* Zr11Os4 (Fm-3m): r2SCAN meta-GGA electron occupation of the 4d subshell per zirconium atom 3.0, barycentre of the filled part of the Zr 4d band referenced to the Fermi energy -1.94 eV, electron occupation of the 5d subshell per osmium atom 7.0, barycentre of the filled part of the Os 5d band referenced to the Fermi energy -2.68 eV
* RbGa(SeO4)2 (C2/m, monoclinic): HSE06 hybrid DFT calculated Eg^dir 5.17 eV, calculated band-gap energy (incl. SOC) 5.06 eV
* Sr2SnSe2S2 (P21/m), 119Sn Mössbauer spectrum: r²SCAN+rVV10 isomeric shift of Sn referred to CaSnO3 or SnO2 1.34 mm/s, quadrupole splitting ΔEQ of Sn -0.29 mm/s, principal EFG component Vzz at the Sn site 3.14 ×10²¹ V/m², EFG asymmetry parameter η at the Sn site 0.91
* Rb4ScNp3S8 (R-3m): r²SCAN+rVV10 principal EFG component Vzz at the Sc site 0.38 ×10²¹ V/m², EFG asymmetry parameter η at the Sc site 0.00, Sc quadrupolar coupling magnitude 2.04 MHz, highest nuclear quadrupole resonance frequency of scandium 0.437 MHz
* FeAl4 (C2/c, monoclinic): r2SCAN meta-GGA shortest Fe–Al bond length 2.31 Å
* Y8Ag2Ga (C2/m, monoclinic): r2SCAN meta-GGA Y 4d projected DOS at the Fermi level (states/eV per Y atom) 0.64, Ag 4d projected DOS at the Fermi level (states/eV per Ag atom) 0.040, Ga 4s projected DOS at the Fermi level (states/eV per Ga atom) 0.019, Ga 4p projected DOS at the Fermi level (states/eV per Ga atom) 0.23
* YbMg2Bi2 (P-3m1, trigonal): r²SCAN+rVV10 bulk/shear modulus ratio 1.53, speed of longitudinal sound waves 3.29 km s⁻¹, transverse acoustic velocity 1.94 km s⁻¹, average elastic wave velocity vm 2.15 km s⁻¹, Debye temperature 208 K, κ_min 0.42 W m⁻¹ K⁻¹ [experiment: mean speed of sound = 1.995 km/s (polycrystal, 95% dense, 295 K, sing-around ultrasonic)]
* NaCuSc2Se4 (Cmcm, orthorhombic): r2SCAN meta-GGA n-type DOS effective mass 2.3 mₑ, effective density of states for electrons at T = 300 K 8.6e+19 per cm³, energy separation between the two lowest conduction bands 0.00 eV, hole effective mass 0.62 mₑ, effective hole mass for density of states calculations 0.89 mₑ, effective density of states in the valence band at 300 K 2.1e+19 per cm³